Computed values

Within LAK, zircon-type BiO4V is found to have a polycrystalline shear modulus G of 36.3 GPa, an E (polycrystalline average) of 99.0 GPa, a Poisson coefficient ν in the isotropic approximation of 0.363, a C11 of 201 GPa, a C12 of 43.0 GPa and a C13 of 88.7 GPa.
Within PBE0, K4Nb2S11 (space group #29) is found to have a unit-cell parameter a of 13.411 Å, a cell parameter along the b axis of 7.534 Å and a cell parameter along the c axis of 18.294 Å. In experiments on it, a = 13.107, b = 7.471, c = 17.966 Å (293 K, diffraction, on the paper's own axes).
AlCu2Mn Heusler alloy was studied in DFT-HSE06, where its Mn spin magnetic moment ms equals 4.15 μ_B. When AlCu2Mn (Fm-3m) is measured, the ordered moment is 3.7 μB (for Mn, 77 K, neutron diffraction).
α-VIr (space group Cmmm) was studied in DFT-PBE, where its formation energy equals -0.53 eV/atom.
Within SCAN, roquesite (CuInS2) is found to have a formation energy of -0.62 eV/atom. As measured, CuInS2 (I-42d) has a formation enthalpy of -221.7 kJ/mol.
Within optB88-vdW, coulsonite (FeO4V2) is found to have a net magnetization of 0.00 Bohr magnetons per atom. Experiment gives it a saturation moment per atom of 0.279 μB (spinel).
IrSn2 (space group #225) was studied in OFR2, where its mean atomic volume equals 21.3 A^3/atom. In the lab, it shows a volume of 21.22 Å³/atom (diffraction).
Within MS2, MoO7TeZn2 (space group #4) is found to have a unit-cell parameter a of 5.145 Å, a cell parameter along the b axis of 8.459 Å, a cell parameter along the c axis of 7.244 Å and a unit-cell angle β of 99.61 degrees.
Within RPBE, ErSi (space group #63) is found to have a unit-cell parameter a of 4.266 Å, a cell parameter along the b axis of 10.522 Å and a cell parameter along the c axis of 3.831 Å. As measured, it has a = 4.195, b = 10.353, c = 3.779 Å (diffraction, on the paper's own axes).
paraelectric SbSI (space group Pnma) (on the r2SCAN+rVV10 structure) was studied in G₀W₀@r2SCAN, plus r2SCAN's shift by spin-orbit coupling, where its calculated smallest direct gap equals 2.38 eV. Experimentally, SbSI (Pnma) has a smallest direct gap of 1.88 eV (paraelectric, along c, 298 K, E parallel to c, absorption edge).
TaCl4 (space group C2/m) was studied in optB88-vdW, where its unit-cell parameter a equals 11.778 Å, its cell parameter along the b axis equals 6.801 Å, its cell parameter along the c axis equals 8.199 Å and its unit-cell angle β equals 131.78 degrees. Measurements on it find a = 11.898, b = 6.775, c = 8.145 Å (diffraction cell quoted from ICSD 402406, on the paper's own axes).
Within r2SCAN+D3, ulexite (NaCaB5O6(OH)6·5H2O) is found to have a bulk modulus K of 43 GPa.
dhcp La (space group #194) was studied in DFT (LDA), where its bulk modulus K equals 30 GPa. In experiments on it, the bulk modulus is 24.3 GPa (298 K, isothermal).
Within rVV10, V4O7 (space group P-1) is found to have a mean atomic volume of 10.3 A^3/atom. When it is measured, the volume is 9.82 Å³/atom (diffraction).
Within DFT-r2SCAN, Heusler Rh2CuSn (space group Fm-3m) is found to have a formation energy of -0.37 eV/atom.
A15 AuZr3 was studied in rVV10, where its unit-cell parameter a equals 5.561 Å. Measurements on AuZr3 (Pm-3n) find a = 5.482 Å (A15).
Within SCAN, antifluorite Mg2Sn is found to have a unit-cell parameter a of 6.724 Å. In experiments on it, a = 6.777 Å (fluorite type (C1)).
Within DFT-r2SCAN, TbMnO3 (space group Pnma) (remark: 4f levels left out) is found to have a calculated smallest direct gap of 1.17 eV. Experimentally, TbMnO3 (Pnma) has a smallest direct gap of 1.7 eV (single crystal, 295 K, ellipsometry).
O8W2Zr (space group #198) was studied in vdW-DF3-opt2, where its polycrystalline shear modulus G equals 30.0 GPa, its E (polycrystalline average) equals 81.4 GPa, its Poisson coefficient ν in the isotropic approximation equals 0.357, its C11 equals 146 GPa, its C12 equals 69.2 GPa and its C13 equals 69.2 GPa. Measurements on it find a C11 of 128.4 GPa (alpha, cubic, 300 K, resonant ultrasound) and a C12 of 75.5 GPa (0 K, resonant ultrasound).
B4Ce (space group #127) was studied in revPBE, where its mean atomic volume equals 10.6 A^3/atom. In experiments on B4Ce (P4/mbm), the volume is 10.64 Å³/atom (diffraction).
Li2O6TeW (space group #14) was studied in revPBE+D3, where its mean atomic volume equals 12.0 A^3/atom. Experimentally, Li2O6TeW (P21/c) has a volume of 12.21 Å³/atom (293 K, diffraction).
Within BEEF-vdW, MnO3Si (space group #14) is found to have a calculated energy gap of 2.30 eV.
RbCoF3 (space group Pm-3m) was studied in rev-vdW-DF2, where its formation energy equals -2.29 eV/atom.
Within r2SCAN+D3, tetragonal H2O4PRb is found to have a mean atomic volume of 12.7 A^3/atom. As measured, H2O4PRb (Fdd2) has a volume of 13.04 Å³/atom (diffraction).